Crystal, Symmetry, measured, Functional, Volume per atom [Å³/atom]
titanium niobium germanide TiNbGe4, F222, -, SevenNet-l3i5 (machine-learned potential), 16.3
InAlPAs, Pmm2, -, GFN1-xTB (tight binding), 23.9
Al6As5P, Cm, -, GFN1-xTB (tight binding), 21.6
Al3InGaAs5, Pm, -, PET-OMAD-S+D3(BJ) (machine-learned potential), 23.1
YNbN2S, P-6m2, -, PBEsol, 14.5
potassium wolframate, C2/m, volume = 18.36 Å³/atom (diffraction), PBEsol, 18.2
potassium sodium silver chloride K4NaAgCl6, Cmmm, -, PBE, 29.2
WPI, P63mc, -, PBE+D3(BJ), 20.0
WAu7 intermetallic, Im-3m, -, PBE, 17.7
WMoS2Se2, Cm, -, r2SCAN+D3(BJ), 19.3
wurtzite-derived zinc silicon nitride, -, -, MACE-MPA-0 (machine-learned potential), 10.6
sodium scandium gold oxide NaSc2AuO4, P-1, -, PBE, 14.3